Formula	Symmetry	Case	measured	Functional	Cell volume per atom [Å^3/atom]
rhombohedral SnGe5Si2	R3m	-	-	DFT (LDA)	22
tetragonal Al2Mo	I4/mmm	-	-	DFT-r2SCAN	15
rutile-type SiO2	-	-1.2% [110] uniaxial strain	unstrained SiO2 (P42/mnm): volume = 7.76 Å³/atom (diffraction)	BKS (force field)	8
tetragonal Sn2PbBaO6	P4/mmm	-	-	MACE-MPA-0 (machine-learned potential)	14
cubic PbNiC	F-43m	-	-	DFT-r2SCAN	15
orthorhombic SnOsS	Pmn21	-	-	DFT-PBE	18
cubic Ir2TiZn	Fm-3m	biaxial ε_∥ = -1.6%, (111) plane	-	DFT-PBE	14
monoclinic Pd2Co5	C2/m	biaxial ε_∥ = +3%, (100) plane	-	MACE-MPA-0 (machine-learned potential)	13
SnGeTe2	P4/mmm	+2% biaxial strain in the (001) plane	-	PET-OMat-S (machine-learned potential)	31
trigonal BiSbS2	P3m1	biaxial ε_∥ = +2.4%, (0001) plane	-	PBE+D3(BJ)	26
rhombohedral FeRuTi2O6	R3	-	-	PET-OMAD-S (machine-learned potential)	10
rhombohedral Ga4InAs2Sb3	R3m	biaxial ε_∥ = +1%, (0001) plane	-	PET-OMat-S (machine-learned potential)	29